DFT results

trigonal GaAlNP (P3m1) by PBE -> unit-cell parameter a 3.519 angstrom, c 17.40 angstrom
wurtzite InN, neutral carbon interstitial, 36-atom cell, In-rich growth conditions by MACE-MPA-0 (machine-learned potential) -> formation energy E_f 2.58 eV
matlockite-type BaFCl (P4/nmm) by PBE -> unit-cell parameter a 4.443 angstrom, c 7.349 angstrom, density 4.391 g cm⁻³, mean distance to the closest neighbouring atom 2.871 angstrom, shortest nearest-neighbor distance 2.683 angstrom; vs measured: a = 4.394 Å, density 4.51 g/cm³ (tetragonal, 291 K)
monoclinic ordered Mo₀.₅W₀.₅S₂ (C2/m), freestanding sheet, 1 monolayer by PBE -> E_vac − E_CBM 4.01 eV
tetragonal Ca₄PSbO(100) (I4mm), 11.3 Å thick film by r2SCAN -> electron work function 3.05 eV
orthorhombic Sc₃BiO₄Se₂ (Amm2) by MACE-MPA-0 (machine-learned potential) -> volume per atom 16.1 A^3/atom
Te, (10-11) film, about 10 Å thick by PBEsol -> electron work function 4.38 eV
tetragonal KBiF₆ (P4₂/mcm) by PBEsol -> unit-cell parameter a 5.406 angstrom, c 9.768 angstrom
gamma-GaSe (R3m) by PET-OMAD-S+D3(BJ) (machine-learned potential) -> formation energy -0.52 eV per atom; vs measured: GaSe (phase not stated): formation enthalpy -38 kcal/mol (298 K)
rhombohedral Fe₂O₃(0001) (R-3c), 6.6 Å thick film by PBEsol -> slab thickness between the outermost nuclei 5.149 angstrom
cubic MgO₂, neutral lithium interstitial, 24-atom cell, Mg-rich growth conditions by r2SCAN -> formation energy E_f 1.76 eV
rhombohedral ordered KCl₀.₈Br₀.₂(11-20) (R-3m), 4.6 Å thick film by PBE -> E_vac − E_CBM 1.57 eV